Simulation summary

Experimentally, Sr2Sn (NiSiTi type, Pnma) at ambient pressure has a density of 4.29 g/cm³ (X-ray diffraction).
Q: What does r2SCAN meta-GGA give for Sr2Sn intermetallic (Fm-3m) (at a pressure of 4 GPa)?
A: The a is 7.704 Å, the ρ is 4.270 g/cc, the average distance from each atom to its closest neighbor is 3.336 Å, the shortest Sr nearest-neighbour distance is 3.336 Å, the maximum first-shell bond length around strontium is 3.336 Å and the relative volume change is -11.06 %.

Task: estimate the r2SCAN meta-GGA result for RbCdSbCl6 (P312).
Answer: a 6.901 Å, unit-cell edge length c 7.225 Å, ρ 2.966 g/cc, average distance from each atom to its closest neighbor 2.721 Å and avg. distance from Cl to its 2 NNs 2.658 Å

Experiment gives MnGa4 (Im-3m) a = 5.596 Å (cubic PtHg4 type, 300 K, powder X-ray diffraction).
Q: What does r2SCAN meta-GGA give for MnGa4 intermetallic (Im-3m)?
A: The a is 5.572 Å, the ρ is 6.410 g/cc and the average distance from each atom to its closest neighbor is 2.413 Å.

Q: What does r2SCAN meta-GGA give for Pb6S2SeTe3 (C2/m)?
A: The a is 7.704 Å, the unit-cell parameter b is 13.34 Å, the unit-cell edge length c is 7.692 Å, the ρ is 7.885 g/cc, the average distance from each atom to its closest neighbor is 3.080 Å and the interaxial angle β in the conventional cell is 109.5 degrees.

Q: What does r2SCAN+rVV10 give for VHfS3Se (P3m1)?
A: The a is 3.508 Å, the unit-cell edge length c is 11.78 Å, the ρ is 5.352 g/cc and the average distance from each atom to its closest neighbor is 2.478 Å.

Task: estimate the r2SCAN meta-GGA result for LiCd2AlSe4 (lithium cadmium aluminum selenide) (I-4).
Answer: a 5.892 Å, unit-cell edge length c 11.84 Å, ρ 4.641 g/cc, average distance from each atom to its closest neighbor 2.480 Å, shortest Se nearest-neighbour distance 2.400 Å and maximum first-shell bond length around selenium 2.668 Å

Task: estimate the r2SCAN meta-GGA result for CuPt-ordered GaAlAs2 ((0001) in-plane biaxial strain of +0.75%).
Answer: a 4.042 Å, unit-cell edge length c 19.58 Å, ρ 4.434 g/cc, average distance from each atom to its closest neighbor 2.459 Å, shortest As nearest-neighbour distance 2.459 Å and maximum first-shell bond length around arsenic 2.472 Å

Q: What does r2SCAN meta-GGA give for YPt3P (yttrium platinum phosphide) (P4mm) ((001) in-plane biaxial strain of -1%)?
A: The a is 3.937 Å, the unit-cell edge length c is 5.530 Å, the ρ is 13.66 g/cc, the average distance from each atom to its closest neighbor is 2.425 Å, the shortest Pt nearest-neighbour distance is 2.239 Å and the maximum first-shell bond length around platinum is 2.360 Å.